Simulation summary

Calculations on CsNO2 (C2) with SevenNet-0+D3(BJ) (machine-learned potential) yield an average volume per atom of 24.4 Å³ per atom.
Calculations on SrNi₂B₂N (I4/mmm) with SevenNet-0 (machine-learned potential) yield an average volume per atom of 11.5 Å³ per atom.
Calculations on AgAlS₂ (P3m1) (-3% biaxial strain in the (0001) plane) with r2SCAN yield an average volume per atom of 17.5 Å³ per atom. In experiments on unstrained AgAlS2 (P3m1), the volume is 18.14 Å³/atom (diffraction).
With PET-OMat-S (machine-learned potential), we obtain for BaSrAgBi (F4̄3m) (at 4 GPa) an average volume per atom of 32.1 Å³ per atom.
With rVV10, we obtain for WTiSe₃Te (P3m1) an average volume per atom of 23.2 Å³ per atom.
Calculations on ordered Ba₀.₅Ca₀.₅PtN (P4̄m2) with r2SCAN yield an average volume per atom of 18.8 Å³ per atom.
Calculations on ZrSn₃Se₈ (P2/m) with rVV10 yield an average volume per atom of 27.0 Å³ per atom.
Calculations on Sc₃As₂S (P3̄m1) with PBEsol yield an average volume per atom of 18.9 Å³ per atom.
With AM05, we obtain for NaAlSiSe₄ (I4̄) an average volume per atom of 26.5 Å³ per atom.
Calculations on SiN₂ (Pa3̄) with GFN1-xTB (tight binding) yield an average volume per atom of 7.7 Å³ per atom.
With MACE-MPA-0 (machine-learned potential), we obtain for Sr₂AgSn₃ (Cm) an average volume per atom of 29.5 Å³ per atom.
Calculations on ordered PbSnS₁.₅Se₀.₅ (R3̄m) (-3% uniaxial strain along [0001]) with PBEsol yield an average volume per atom of 25.1 Å³ per atom.